At the HSE06 hybrid DFT level, a P-for-O substitution (site 4 of 4) in SnAl$_{4}$O$_{7}$ (space group Pmn2$_{1}$, No. 31) (substitution level 1/28) shows an a of 12.75 angstrom, a lattice parameter b of 5.237 angstrom, a lattice parameter c of 5.142 angstrom, a ⟨d⟩ from the doped site to its 3 NNs of 2.287 angstrom and a change in cell volume per atom of 4.150 %.
According to HSE06 hybrid DFT, Au1 Ba2 N1 (space group R-3m, No. 166) has an a of 4.066 angstrom and a lattice parameter c of 23.98 angstrom.
According to r2SCAN meta-GGA, Na substituting for Sr in SrCuO2 (space group Cmcm) (1 in 8) has an a of 3.581 angstrom, a lattice parameter b of 16.15 angstrom, a lattice parameter c of 3.884 angstrom, a ⟨d⟩ from the doped site to its 7 NNs of 2.630 angstrom and a change in cell volume per atom of -1.461 %.
At the r2SCAN meta-GGA level, a vanadium-for-Ru substitution in Ca$_{6}$RuO$_{8}$ (space group Fm-3m, No. 225) (substitution level 1/4) shows an a of 9.418 angstrom, a ⟨d⟩ from the doped site to its 6 NNs of 1.964 angstrom and a change in cell volume per atom of -0.220 %.
According to r2SCAN meta-GGA, RhCo$_{2}$Ni$_{3}$Al$_{6}$ (space group Amm2, No. 38) has an a of 2.860 angstrom, a lattice parameter b of 5.684 angstrom and a lattice parameter c of 17.51 angstrom.
According to DFT (PBEsol), Rb$_{2}$NaErF$_{6}$ (space group Fm-3m, No. 225) has an a of 8.824 angstrom.
At the r2SCAN meta-GGA level, Sr$_{5}$Ca$_{2}$ (space group C2/m, No. 12) shows an a of 13.32 angstrom, a lattice parameter b of 5.931 angstrom, a lattice parameter c of 9.420 angstrom, a density of 2.337 g cm⁻³, a nearest-neighbor distance averaged over all atoms of 4.166 angstrom and a lattice parameter β (conventional cell) of 98.22 degrees.
At the r2SCAN meta-GGA level, a Hf-for-Cu substitution in stannite copper zinc tin sulfide (substitution level 1/10) shows an a of 5.465 angstrom, a lattice parameter c of 11.02 angstrom, a ⟨d⟩ from the doped site to its 4 NNs of 2.406 angstrom and a change in cell volume per atom of 3.855 %.
At the r2SCAN meta-GGA level, Si$_{4}$C$_{3}$Ge (space group Pmm2, No. 25) shows an a of 3.121 angstrom, a lattice parameter b of 6.751 angstrom and a lattice parameter c of 4.671 angstrom.
At the r2SCAN meta-GGA level, beta-B$_{3}$Si shows an a of 8.364 angstrom, a lattice parameter b of 12.55 angstrom and a lattice parameter c of 6.206 angstrom. When it is measured, a = 8.39, b = 12.564, c = 6.213 Å (295 K, powder X-ray diffraction, on the paper's own axes).
At the rev-vdW-DF2 level, TaW$_{3}$Se$_{8}$ (space group P-6m2, No. 187) shows an a of 3.339 angstrom and a lattice parameter c of 26.04 angstrom.
According to r2SCAN meta-GGA, Li$_{2}$CaThTe$_{4}$ (space group P2/m, No. 10) has an a of 7.507 angstrom, a lattice parameter b of 4.490 angstrom and a lattice parameter c of 7.676 angstrom.